{"compound": "Au2 Cs1 Cu1 S2", "space_group": "C2/m, No. 12", "method": "r2SCAN+rVV10", "cell volume per atom [Å3/atom]": 23}
{"compound": "Cs2 F6 In1 Na1", "space_group": "Fm-3m, No. 225", "experimental value": "volume = 17.65 Å³/atom (diffraction)", "method": "r2SCAN", "cell volume per atom [Å3/atom]": 18}
{"compound": "ordered BaNiGa1.5Al0.5", "space_group": "Cm, No. 8", "method": "r2SCAN", "cell volume per atom [Å3/atom]": 22}
{"compound": "CsPt2Ge", "space_group": "R-3m", "method": "PBE", "cell volume per atom [Å3/atom]": 28}
{"compound": "NaNbN2", "space_group": "I-42d", "method": "r2SCAN", "cell volume per atom [Å3/atom]": 16}
{"compound": "K1 Mn1 Ni2 O6", "space_group": "R-3, No. 148", "method": "r2SCAN+U", "cell volume per atom [Å3/atom]": 13}
{"compound": "Cs1 P3 Ru4", "space_group": "P4/mmm, No. 123", "method": "r2SCAN+rVV10", "cell volume per atom [Å3/atom]": 19}
{"compound": "As6 Be4 Ca3 Zn2", "space_group": "C2/c, No. 15", "method": "r2SCAN+rVV10", "cell volume per atom [Å3/atom]": 18}
{"compound": "Cs2TeO3", "space_group": "P321", "method": "r2SCAN", "cell volume per atom [Å3/atom]": 27}
{"compound": "Lu1 Te1 Zr1", "space_group": "P4/nmm, No. 129", "method": "r2SCAN+rVV10", "cell volume per atom [Å3/atom]": 24}
{"compound": "ErCu2Si2", "space_group": "I4/mmm", "method": "PBE", "cell volume per atom [Å3/atom]": 16}
{"compound": "Mg1 Rh1 Sb1", "space_group": "F-43m, No. 216", "method": "r2SCAN", "cell volume per atom [Å3/atom]": 20}
{"compound": "Ge2 Ru1 Th1", "space_group": "P2_1/m, No. 11", "method": "r2SCAN", "cell volume per atom [Å3/atom]": 20}
{"compound": "H1 Li1 Pd1", "space_group": "P4/mmm, No. 123", "method": "r2SCAN", "cell volume per atom [Å3/atom]": 10}
{"compound": "P3 Si1 Zr2", "space_group": "P-4m2, No. 115", "method": "LDA", "cell volume per atom [Å3/atom]": 16}
{"compound": "ZrSe3", "space_group": "P21/m", "experimental value": "volume = 23.74 Å³/atom (diffraction)", "method": "r2SCAN+D4", "cell volume per atom [Å3/atom]": 24}
{"compound": "ilmenite-type ZnGeO3", "space_group": "R-3", "method": "r2SCAN", "cell volume per atom [Å3/atom]": 10}
{"compound": "Lu2 Ni1 Si1", "space_group": "Amm2, No. 38", "method": "PBE", "cell volume per atom [Å3/atom]": 20}
{"compound": "Eu1 Te2 Tl2", "space_group": "P-3m1, No. 164", "method": "r2SCAN", "cell volume per atom [Å3/atom]": 38}
{"compound": "titanium triselenide", "space_group": "P2_1/m, No. 11", "method": "vdW-DF-cx", "cell volume per atom [Å3/atom]": 21}
{"compound": "O4 Pb1 Ti1", "space_group": "P2_12_12, No. 18", "method": "r2SCAN", "cell volume per atom [Å3/atom]": 12}
{"compound": "Be1 Co3 Ga2", "space_group": "P-3m1, No. 164", "method": "PBE", "cell volume per atom [Å3/atom]": 11}
{"compound": "K2 La6 Te7", "space_group": "Fm-3m, No. 225", "method": "r2SCAN+rVV10", "cell volume per atom [Å3/atom]": 36}
{"compound": "Ga1 Ni1 Sb1", "space_group": "R-3m, No. 166", "method": "r2SCAN", "cell volume per atom [Å3/atom]": 20}